DFT results

r²SCAN run on Sr2FeTaO6 in P4/mmm finished: heat of formation = -2.93 eV per atom
PBE run on In2GaAl3N6 in Cm finished: effective mass of electrons = 0.18 m_e
PBEsol run on simple cubic Sb, at 1.5 gigapascals finished: cell parameter a = 3.039 Å, density ρ = 7.201 g/cc, mean nearest-neighbor separation = 3.039 Å, shortest bond length from Sb to its first coordination sphere = 3.039 Å, maximum first-shell bond length around antimony = 3.039 Å, volume change = -2.334 % [observed: Sb (Pm-3m) at ambient pressure: a = 3.16 Å (diffraction); Sb (α, R-3m) at ambient pressure: density = 6.68 g/cm³]
r²SCAN run on BaPbPI in Pmm2 (remark: doubtful: the gap is so narrow that the bands may be inverted) finished: hole effective mass (harmonic mean over directions) = 1.118 m_e
PET-OMat-S (machine-learned potential) run on FeCoB2 in Amm2 finished: V/N = 7.9 Å3/atom
CHGNet 0.3.0 (machine-learned potential) run on Mo2Se2TeS, sheet, +1.5% biaxial strain in its plane finished: lowest optical phonon frequency at Γ (imaginary shown as negative) = 49.84 cm^-1
r²SCAN run on Cu4ICl3 in P-43m, ε_biax = -2% in the (111) plane finished: effective mass of electrons = 0.26 m_e
MS2 run on MgGeN2 in P3m1 (remark: without LO-TO splitting) finished: highest phonon wavenumber at q = 0 (without LO–TO splitting) = 816 cm^-1
PBEsol run on CaCu5 in P6/mmm finished: density of states within about 0.2 eV of the Fermi energy = 0.436 states/eV per atom
LDA run on MoW2Se6, sheet finished: conduction band minimum below the vacuum level = 3.89 eV
LDA (VWN) run on Nb2CGe in P6_3/mmc, in the unit cell of Nb2CSn finished: density of states within about 0.2 eV of the Fermi energy = 0.478 states/eV per atom
Stillinger-Weber (force field) run on Zn5Se2Te3 in Cm finished: arithmetic mean of the Voigt and Reuss shear moduli = 29.78 GPa, polycrystalline Young's modulus (Hill) = 78.53 GPa